rocksalt CaTe (space group Fm3̄m, no. 225); LDA; mean atomic volume: 30.0 A^3/atom; vs expt.: volume = 31.93 Å³/atom (diffraction)
AlB2-type TiB₂ (space group P6/mmm, no. 191), (101̄0) biaxial strain, ε = +2.4%; AM05; mean atomic volume: 8.7 A^3/atom; vs expt.: unstrained TiB2 (P6/mmm): volume = 8.55 Å³/atom (diffraction)
Cd₄ZnSeTe₄ (space group R3m, no. 160); Stillinger-Weber (force field); mean atomic volume: 31.5 A^3/atom
InP (space group P4₂/mnm, no. 136); GFN1-xTB (tight binding); mean atomic volume: 28.3 A^3/atom; vs expt.: InP (F-43m): volume = 25.03 Å³/atom (diffraction)
GdPdZn₂Al (space group Imm2, no. 44); HSEsol; mean atomic volume: 18.2 A^3/atom
NbRuSi (space group P4/nmm, no. 129); GGA-PBEsol; mean atomic volume: 15.0 A^3/atom
NaAg₃Br₃I (space group P4/mmm, no. 123); vdW-DF-cx; mean atomic volume: 25.4 A^3/atom
HfTiSe₂Te₂ (space group P2/m, no. 10), uniaxial [010] strain of +2%; LDA; mean atomic volume: 24.2 A^3/atom
TiMoC (space group Pmn2₁, no. 31); GGA-PBEsol; mean atomic volume: 12.2 A^3/atom
LiLuZn (space group P6̄2m, no. 189); HSE; mean atomic volume: 20.8 A^3/atom
Hf2ZrAlC4 (space group Pmmm); vdW-DF2; mean atomic volume: 12.8 A^3/atom
SrGe2Te3 (space group P-3m1); LDA; mean atomic volume: 28.4 A^3/atom
Fe₂NiPd (space group Cmmm, no. 65); BLYP; mean atomic volume: 13.3 A^3/atom
Cu₈SF₆ (space group R3̄, no. 148); r²SCAN; mean atomic volume: 12.1 A^3/atom
9R-ZnS; AM05; mean atomic volume: 19.4 A^3/atom; vs expt.: ZnS (P63mc): volume = 19.81 Å³/atom (diffraction)
TiNiGe (space group Pnma); MACE-MPA-0 (machine-learned potential); mean atomic volume: 14.1 A^3/atom
Ta₂ZrV₂N₅ (space group P3m1, no. 156); GGA-PBEsol; mean atomic volume: 10.0 A^3/atom
Ge₃PbC₄ (space group Pm, no. 6); GFN1-xTB (tight binding); mean atomic volume: 15.2 A^3/atom
Si₂I (space group R3̄m, no. 166); rev-vdW-DF2; mean atomic volume: 26.9 A^3/atom
Ti₂V₄CN₅ (space group P3m1, no. 156); GGA-PBEsol; mean atomic volume: 8.8 A^3/atom
NaAgIn₂S₄ (space group I4̄, no. 82); GGA-PBEsol; mean atomic volume: 25.1 A^3/atom
Zn₂HfSnO₆ (space group R3, no. 146); PBEsol0; mean atomic volume: 11.2 A^3/atom
Zr₆AlGa₂N₃ (space group C2/m, no. 12); GGA-PBEsol; mean atomic volume: 15.8 A^3/atom
TeO₂ (space group P2₁2₁2₁, no. 19); r²SCAN; mean atomic volume: 15.8 A^3/atom; vs expt.: volume = 15.23 Å³/atom (diffraction)
MgHfSiO₅ (space group Cc, no. 9), under 12 GPa pressure; r2SCAN+D3(BJ)-ATM; mean atomic volume: 11.1 A^3/atom
MgCd₃Te₃Se (space group Pm, no. 6); GGA-PBEsol; mean atomic volume: 32.4 A^3/atom
In₃Ga₂AlP₆ (space group P4̄m2, no. 115); GGA-PBEsol; mean atomic volume: 22.7 A^3/atom
InGaSb₂ (space group P3m1, no. 156); PET-OMAD-S (machine-learned potential); mean atomic volume: 31.5 A^3/atom
Sc₄Au₃In (space group R3̄m, no. 166), (101̄0) biaxial strain, ε = +1%; HSE; mean atomic volume: 20.4 A^3/atom
Na₂BeS₂ (space group Ibam, no. 72); PET-OMAD-S (machine-learned potential); mean atomic volume: 18.2 A^3/atom
RhCuAg4 (space group Pmmm); SevenNet-0 (machine-learned potential); mean atomic volume: 16.4 A^3/atom
InTe (space group Fm3̄m, no. 225); r²SCAN; mean atomic volume: 30.2 A^3/atom; vs expt.: volume = 29.22 Å³/atom (diffraction)